With PBEsol, we obtain for Cs<sub>4</sub>ZrGeCl<sub>12</sub> [R-3m, No. 166] (remark: doubtful) a hole effective mass (harmonic mean over directions) of 2.430 m₀.

Calculations on a two-dimensional structure of TaWTe<sub>4</sub> (biaxial strain ε<sub>∥</sub> = -1%) with MS2 yield an electron work function of 5.00 eV.

With PET-OMat-S (machine-learned potential), we obtain for FeCuIr4Se8 [F-43m] (-0.5% uniaxial strain along [001]) (remark: not the ground state) a strain energy per atom of 0.127 meV atom⁻¹ and a uniaxial normal stress (compression negative) of -0.380 GPa.

With r²SCAN, we obtain for K<sub>2</sub>MnNiF<sub>6</sub> [R3m, No. 160] a calculated E<sub>g</sub> sampled on the k-grid (possibly larger than the full-zone gap, set to 0 when less than 0.1 eV) of 2.43 eV.

Calculations on Co<sub>3</sub>Pd [C2/m, No. 12] ((001) biaxial strain, ε = -0.75%) with optB88-vdW yield a magnetization M of 1.33 μB/atom.

Calculations on ReRu<sub>9</sub> [P-6m2, No. 187] with PET-OMat-S (machine-learned potential) yield a volume of 13.9 A^3/atom.

With PET-OMat-S (machine-learned potential), we obtain for beta-SbO<sub>2</sub> [C2/c, No. 15] a volume of 13.4 A^3/atom. Experimentally, SbO2 (C2/c) has a volume of 12.66 Å³/atom (diffraction).

Calculations on zinc-blende SiGe [F-43m] with MS2 yield an electron band mass of 0.27 m₀.

With r²SCAN, we obtain for HfZrSiGe [Pm, No. 6] ((001) biaxial strain, ε = +1%) a density of states within about 0.2 eV of the Fermi energy of 0.290 states/eV per atom, a strain energy per atom of 2.634 meV atom⁻¹ and a mean biaxial stress (tension positive) of 2.448 GPa.

Calculations on Hf<sub>3</sub>CN<sub>2</sub> [Cmcm, No. 63] with PET-OMat-S (machine-learned potential) yield a volume of 12.0 A^3/atom.

Calculations on SnSi7 [P-43m] (+1% uniaxial strain along [110]) with GFN1-xTB (tight binding) yield a volume of 23.1 A^3/atom.

With GW (G0W0@PBE), we obtain for Na<sub>2</sub>LaYO<sub>4</sub> [C2/m, No. 12] a calculated minimum vertical band gap of 5.733 eV.

Calculations on 3R-CuAlO<sub>2</sub> ((0001) biaxial strain, ε = +1.2%) with PBE yield a volume of 10.5 A^3/atom. Experiment gives unstrained CuAlO2 (R-3m) a volume of 10.04 Å³/atom (diffraction).

With r²SCAN, we obtain for LaLuY2O6 [I-42m] a crystal density of 6.639 g/cm³, a mean NN distance of 2.236 angstrom, an a-axis lattice constant of 5.905 angstrom, a unit cell dimension c of 8.431 angstrom and an average distance from the Y site to its 6 nearest neighbors of 2.198 angstrom.

With rVV10, we obtain for VS<sub>2</sub> [P-3m1, No. 164] ((0001) biaxial strain, ε = +3.6%) an electronic DOS g(E<sub>F</sub>) of 1.261 states/eV per atom, an average Fermi velocity of 2.048 10⁵ m/s, a strain energy per atom of 23.93 meV atom⁻¹ and a mean biaxial stress (tension positive) of 5.478 GPa.

Calculations on CaMnSi [P4/nmm] (+1.5% uniaxial strain along [001], other dimensions held) with r²SCAN yield a density of states within about 0.2 eV of the Fermi energy of 0.635 states/eV per atom, a near-E<sub>F</sub> spin polarization of -42.58 % and a highest spin moment of any atom of 2.614 Bohr magnetons. When unstrained CaMnSi (P4/nmm) is measured, the ordered moment is 3.27 μB (powder, for Mn, neutron diffraction).

Calculations on SnSiO<sub>4</sub> [P2, No. 3] ((001) biaxial strain, ε = +1%) with PBE yield a volume of 15.7 A^3/atom.

Calculations on MoNiGeSi [P2<sub>1</sub>/m, No. 11] with PBEsol yield a density of states within about 0.2 eV of the Fermi energy of 0.447 states/eV per atom.

Calculations on HfMoCl<sub>6</sub> [P312, No. 149] (at 3 GPa) with vdW-DF-C09 yield a magnetization M of 0.25 μB/atom.

With r²SCAN, we obtain for HfTiSe<sub>4</sub> [I-4m2, No. 119] a calculated energy gap of 0.00 eV.

Calculations on cubic SrTiO<sub>3</sub> (at 4 GPa) with GW (G0W0@PBE) yield a calculated minimum vertical band gap of 3.723 eV. In experiments on SrTiO3 (Pm-3m) at ambient pressure, the smallest direct gap is 3.85 eV (spectroscopic ellipsometry at room temperature).

With r²SCAN, we obtain for ZnSiO<sub>3</sub> [R32, No. 155] (remark: doubtful: it includes the strain energy of another functional's geometry) a ΔE<sub>f</sub> of -2.29 eV atom⁻¹. Experimentally, ZnSiO3 (phase not stated) has a formation enthalpy of -2.555 eV/atom (298 K).

With r²SCAN, we obtain for Zn2Cd2SSeTe2 [Pmm2] an a-axis lattice constant of 4.229 angstrom, a cell parameter along the b axis of 8.623 angstrom, a unit cell dimension c of 6.090 angstrom, a crystal density of 5.397 g/cm³ and a mean NN distance of 2.531 angstrom.

Calculations on γ-Si<sub>3</sub>N<sub>4</sub> [Fd-3m, No. 227] with PBEsol yield a volume of 8.3 A^3/atom. Experiment gives Si3N4 (P63/m) a volume of 10.42 Å³/atom (diffraction).

With PET-OMat-S (machine-learned potential), we obtain for Mn<sub>6</sub>GaBi [P-6m2, No. 187] (under uniaxial strain of +0.8% in the [0001] direction) a volume of 13.8 A^3/atom.

With HSE06, we obtain for rocksalt GeTe a calculated minimum vertical band gap of 0.322 eV.

Calculations on Tl<sub>3</sub>SbS<sub>3</sub> [R3m, No. 160] with PBEsol (remark: without LO-TO splitting) yield a highest-frequency Γ mode without LO–TO splitting of 303 cm⁻¹. In the lab, Tl3SbS3 (R3m) shows a highest zone-centre phonon of 326 cm⁻¹ (powder, 77 K, infrared absorption).

With PBE, we obtain for MnFeNi<sub>2</sub> [Pmmm, No. 47] (biaxially strained by +2% in the (100) plane, cell otherwise fixed) a mean NN distance of 2.558 angstrom, a minimum first-shell distance around Mn of 2.582 angstrom and a maximum first-shell Mn–neighbour separation r<sub>max</sub> of 2.681 angstrom.

Calculations on PtSTe [Cm, No. 8] with PET-OMat-S (machine-learned potential) yield a ΔE<sub>f</sub> of -0.23 eV atom⁻¹.

With PBEsol, we obtain for Cu<sub>2</sub>GaAlO<sub>4</sub> [P-3m1, No. 164] (under uniaxial strain of -0.5% in the [11-20] direction) a wavenumber of the lowest-lying optical phonon at the Brillouin zone centre (negative if imaginary) of 61.09 cm⁻¹, an average electronic part of the relative permittivity of 5.799 and an orientationally averaged refractive index in the long-wavelength limit of 2.408.

Calculations on a two-dimensional structure of W<sub>2</sub>MoS<sub>3</sub>Se<sub>3</sub> (uniaxial ΔL/L<sub>0</sub> = +1.2% along the in-plane direction orthogonal to a shortest lattice vector) with PBEsol (remark: doubtful) yield an ionization energy of 5.38 eV.

With PBEsol, we obtain for In3PAs2 [Pmm2] (+2% biaxial strain in the (001) plane) (remark: without LO-TO splitting) a highest-frequency Γ mode without LO–TO splitting of 308 cm⁻¹.